First-principles data

1. MgHgZn2TeSe3 in Cm, no. 8, biaxially strained by +1.5% in the (001) plane: r2SCAN meta-GGA reciprocal of the direction-averaged inverse hole effective mass 0.283 m0, strain-induced change in total energy 2.013 meV atom⁻¹, direction-averaged in-plane stress σip (positive for tension) 0.826 GPa
2. ZrVO4 in P2/c, spins ferromagnetic: HSE06 hybrid DFT theoretical bandgap 2.38 eV
3. Ti2CoSb in P21/m, on the lattice of Zr2CoSb: HSE06 hybrid DFT theoretical bandgap 0.00 eV
4. Ag, biaxially strained by -0.75% in the (110) plane: HSE06 hybrid DFT average volume per atom 17.7 Å3/atom [observed: unstrained Ag (Fm-3m): volume = 17.06 Å³/atom (diffraction)]
5. Hf3GeO8 in I-42m, no. 121, at the lattice parameters of Hf3SiO8: r2SCAN meta-GGA elastic modulus C33 386.2 GPa, elastic modulus C44 27.60 GPa, νH 0.379, polycrystalline longitudinal sound velocity 5.949 km s⁻¹, polycrystalline transverse sound velocity 2.623 km s⁻¹, Debye temperature (elastic) 401.8 K
6. RhAgF6 in R-3, no. 148: WC mean density of states in a window of roughly ±0.2 eV centred on EF 0.710 states/eV per atom, spin polarisation in the vicinity of the Fermi level -72.11 %, highest spin magnetic moment among all atomic sites 0.864 Bohr magnetons
7. Ba2PtCu in R3m, no. 160, biaxially strained by -1.5% in the (0001) plane: r2SCAN meta-GGA mean density of states in a window of roughly ±0.2 eV centred on EF 0.882 states/eV per atom, average vF 3.231 10⁵ m/s, strain-induced change in total energy 4.235 meV atom⁻¹, direction-averaged in-plane stress σip (positive for tension) -1.206 GPa
8. CsCdP3O6 in R3, no. 146: r2SCAN meta-GGA theoretical smallest direct gap 3.835 eV